{"compound": "LiNO3", "space_group": "R-3c", "method": "vdW-DF3-opt2", "formation energy from the elements [eV per atom]": -1.12, "experimental value": "formation enthalpy -483.1 kJ/mol (298 K)"}
{"compound": "BN", "space_group": "F-43m", "system": "with r2SCAN cell and atomic positions", "method": "AFQMC, under hydrostatic pressure", "remark": "in a supercell of 8 atoms, carried to the infinite crystal by the RPA", "bulk elastic modulus [GPa]": 390, "experimental value": "bulk modulus 400 GPa (zinc blende, Brillouin scattering)"}
{"compound": "trirutile MgTa2O6", "method": "LDA", "cell volume per atom [A^3/atom]": 11.1, "experimental value": "volume 11.38 Å³/atom (diffraction)"}
{"compound": "Tb3Fe5O12", "space_group": "Ia-3d", "method": "r2SCAN0", "formation energy from the elements [eV per atom]": -2.80}
{"compound": "MnSn2", "space_group": "I4/mcm", "method": "BEEF-vdW", "spin moment at the Mn site [Bohr magnetons]": 3.13, "experimental value": "ordered moment 2.33 μB (for Mn, neutron diffraction)"}
{"compound": "green phase BaHo2CuO5", "method": "r2SCAN+D4", "remark": "in its own antiferromagnetic order; 4f moments left out", "net magnetic moment μ [μB/atom]": 0.00}
{"compound": "CaTaO2N", "space_group": "Pmc21", "method": "PBE", "theoretical Eg (direct) [eV]": 1.82, "experimental value": "CaTaO2N (perovskite, Pnma): band gap 2.4 eV"}
{"compound": "AlB2-type TaB2", "space_group": "P6/mmm", "method": "revTPSS", "unit-cell parameter a [angstrom]": 3.085, "cell length c [angstrom]": 3.284, "experimental value": "a = 3.08, c = 3.27 Å (AlB2 type)"}
{"compound": "Ba3Er2P4S16", "space_group": "Pbcn", "method": "B3LYP", "unit-cell parameter a [angstrom]": 19.751, "unit cell dimension b [angstrom]": 10.566, "cell length c [angstrom]": 12.917, "experimental value": "a = 19.078, b = 10.241, c = 12.568 Å (293 K, diffraction, on the paper's own axes)"}
{"compound": "spinel CdCr2O4", "space_group": "Fd-3m", "method": "HSE06+D3", "low-frequency dielectric constant": 9.4}
{"compound": "CrB-type NbB", "method": "B3LYP", "Debye temperature [K]": 745, "experimental value": "Debye temperature 566 K (calorimetric, traces of Nb3B2, low-temperature specific heat)"}
{"compound": "chalcopyrite CdSnAs2", "method": "revPBE+D3", "formation energy from the elements [eV per atom]": 0.00, "experimental value": "formation enthalpy -60.7 kJ/mol"}
{"compound": "chalcopyrite CdGeAs2", "method": "PET-MAD, Reuss's bound at 300 K, on a structure that the potential relaxed and DFT didn't", "bulk elastic modulus [GPa]": 60, "experimental value": "bulk modulus 70 GPa"}
{"compound": "NdVO4", "space_group": "I41/amd", "method": "r2SCAN+D4", "remark": "without LO-TO splitting", "top zone-centre optical mode [cm⁻¹]": 903, "experimental value": "highest zone-centre phonon 871 cm⁻¹ (zircon, single crystal, 298 K, A1g, highest Raman-active mode)"}
{"compound": "KOH", "space_group": "P21/c", "method": "HSE06+D3", "formation energy from the elements [eV per atom]": -1.47, "experimental value": "KOH (orthorhombic): formation enthalpy -425 kJ/mol"}
{"compound": "Sc5Ga3", "space_group": "P63/mcm", "method": "HSE06", "unit-cell parameter a [angstrom]": 8.066, "cell length c [angstrom]": 5.996, "experimental value": "a = 8.067, c = 6.036 Å (Si3Mn5 type)"}